Calculated properties

K3OCl in Pnma, no. 62 was studied in r²SCAN, of the electrons alone, at long wavelengths, where its birefringence equals 0.003 and its refractive index equals 1.606.
Within DD-r²SCANH with spin-orbit coupling, diopside-type CaMgGe2O6 is found to have an excess of the least direct gap over the band gap by DD-r2SCANH of 0.11 eV.
RbKGe2I6 in P1, no. 1 was studied in DFT-HSE06, where its computed least direct gap equals 2.27 eV.
LiPd2Cu in P4/mmm was studied in DFT-r2SCAN, where its volume equals 13.1 Å³ per atom.
Within DFT-HSE06, Bi2TaSbO8 in P-1, no. 2 (remark: without LO-TO splitting) is found to have a highest zone-center phonon frequency of 870 cm⁻¹.
Within PBEsol, harmonic, cubic double perovskite Ba2YNbO6 is found to have a lowest optical phonon at Γ (negative if imaginary) by PBEsol of -102 cm⁻¹, a highest phonon at Γ without the LO shift by PBEsol of 805 cm⁻¹, a lowest phonon among the waves that double the cell (negative if imaginary) by PBEsol of -67 cm⁻¹, a most imaginary phonon (negative, or 0 if there is none) by PBEsol of -102 cm⁻¹ and a top of the phonon spectrum by PBEsol of 805 cm⁻¹. Experimentally, it has a highest zone-centre phonon of 806 cm⁻¹ (powder, Raman).
Within DFT-r2SCAN, the Ca-Pd-Zn compound CaPdZn in Pnma, no. 62 is found to have a formation energy of -0.64 eV per atom.
Within r²SCAN+rVV10, the sodium thallium oxide NaTlO in I4/m, no. 87 is found to have a computed band gap of 1.09 eV.